HISS predicts that the SrCuO2 (100) surface (No. 63) (5.4 Å thin film) has a calculated band gap E_g of 0.00 eV. Measurements on SrCuO2 (Cmcm) find an optical gap of 1.42 eV (roughly, for light polarised along the Cu–O chains, at 300 K, by optical absorption and photoreflectance, on a single crystal). LAK predicts that Ta2Pt2SiGe (No. 31) has a calculated band gap E_g of 0.00 eV. HSEsol predicts that the MnCoGe (010) surface (No. 62) (5.6 Å thin film) has a calculated band gap E_g of 0.00 eV. DFT-HSE06 predicts that the Au6Cu5In (001) surface (No. 10) (19.9 Å thin film) has a near-Fermi-level density of states (DOS, window half-width ≈ 0.2 eV) of 0.241 states/eV per atom. DFT-r2SCAN predicts that a neutral missing germanium atom (v_Ge) in SrCu3Ge2 (No. 194) (36-atom host supercell) has an average outward displacement of the defect's nearest neighbors of -0.094 Å and a maximum change in position of a host atom of 0.734 Å. DFT (LDA) predicts that a freestanding sheet of WMoS3Se (No. 26) (2 ML) has a calculated band gap E_g of 1.25 eV. MS-B86bl gives a neutral missing tin atom (v_Sn) in AgAuSn (No. 216) (24-atom host supercell) a near-Fermi-level density of states (DOS, window half-width ≈ 0.4 eV) of 0.410 states/eV per atom. r2SCAN+D3(BJ) predicts that a freestanding sheet of ordered InSe0.5S0.5 (No. 44) (2 ML) (remark: doubtful) has a hole effective mass m_h* harmonically averaged over directions of 4.267 m_e. r2SCAN+SOC gives the Nb5Ru6Pd (001) surface (No. 71) (19.1 Å thin film) a near-Fermi-level density of states (DOS, window half-width ≈ 0.2 eV) of 0.648 states/eV per atom. DFT-r2SCAN gives manganese at the copper position (Mn_Cu) in MgCu4Bi (No. 216) (1 of 16 replaced) (remark: doubtful) a near-Fermi-level density of states (DOS, window half-width ≈ 0.4 eV) of 0.339 states/eV per atom. DFT (LDA) predicts that mercury at the zinc position (Hg_Zn) in Sr2RuZnO6 (No. 12) (1 of 4 replaced) has a near-Fermi-level density of states (DOS, window half-width ≈ 0.4 eV) of 0.456 states/eV per atom, a DOS spin polarization near E_F of 42.11 %, a total spin moment m_s of the cell of 7.616 Bohr magnetons and a largest single-site spin moment (m_max) of 1.116 Bohr magnetons. SevenNet-l3i5 (machine-learned potential) gives RbInSeS (No. 10) a bulk modulus K of 35 GPa. DFT-PBEsol predicts that Zr2ZnN (No. 63) has a mean atomic volume of 15.2 Å³ per atom. DFT-PBEsol predicts that the Ba2MgF6 (10-10) surface (No. 164) (19.9 Å thin film) has an electron affinity of 0.67 eV. DFT-HSE06 predicts that the Ti5Nb (110) surface (No. 38) (7.8 Å thin film) has an E_vac − E_F of 3.60 eV. DFT-HSE06 gives Ru2Co3 (No. 71) a magnetic moment of 1.32 Bohr magnetons per atom.